| compound | space group | case | method | remark | result | experiment |
|---|---|---|---|---|---|---|
| Ni₂In₃ | P-3m1, trigonal | - | r²SCAN | - | lattice constant a 4.374 Å; lattice constant c 5.310 Å; density 8.718 g/cm³; mean distance to the nearest neighbour 2.628 Å; shortest distance between two atoms 2.626 Å | a = 4.39 Å (experimental value quoted from a crystallographic compilation) |
| WAl₅ | P6₃22, hexagonal | Nb substitutional on W, site fraction 1/6 | LDA | doubtful: it includes the strain energy of another functional's geometry | substitution energy -0.48 eV | - |
| VSbO₅ | C2/c, monoclinic | - | EV93 | - | computed widest gap near the Fermi level 2.072 eV; computed gap between filled and empty levels 2.072 eV | - |
| Rh₂CoAl₃ (101) surface | P4/mmm, tetragonal | film 11.1 angstroms in thickness | HISS | - | density of states within about 0.2 eV of the Fermi level 0.217 states/eV per atom; spin polarisation near the Fermi level -1.61 %; largest spin moment on one atom 1.507 μB | - |
| La3BiO3 | C2/m | S substituting for O (site 3 of 3), 16.7% S | HSE06 | - | lattice constant a 14.09 Å; lattice constant b 4.186 Å; lattice constant c 13.57 Å; mean distance from the doped site to its 4 nearest neighbours 2.945 Å; change in volume per atom 8.639 % | - |
| InGa₄N₂As₃ | R3m, rhombohedral | - | N12 | - | computed band gap 0.00 eV | - |
| kesterite copper zinc tin selenide | I-4, tetragonal | Cd substitutional on Sn, site fraction 1/4 | r²SCAN | - | lattice constant a 5.677 Å; lattice constant c 11.43 Å; mean distance from the doped site to its 4 nearest neighbours 2.620 Å; change in volume per atom -0.320 % | - |
| Ir₂In₅ | C2/c, monoclinic | - | r²SCAN | - | formation energy -0.26 eV per atom | - |
| zeta′-Au₅Sn | - | Ta substitutional on Au (next to 10 Au and 2 Sn), site fraction 1/20 | PBEsol | - | density of states within about 0.4 eV of the Fermi level 0.353 states/eV per atom | - |
| Tl₂ZrSe₃ (010) surface | P2₁/m, monoclinic | film 8.0 angstroms in thickness | HSE06 | - | surface energy 0.25 J/m² | - |
| B-gadolinium sesquioxide | - | Lu substitutional on Gd (site 1 of 3), site fraction 1/12 | PBEsol | - | substitution energy 0.04 eV | - |
| ordered Ga₀.₈₇₅Al₀.₁₂₅As | Fmm2, orthorhombic | Fe substitutional on Ga (site 1 of 3), site fraction 1/21 | r²SCAN+rVV10 | - | net spin moment of the cell 5 μB; largest spin moment on one atom 3.581 μB | - |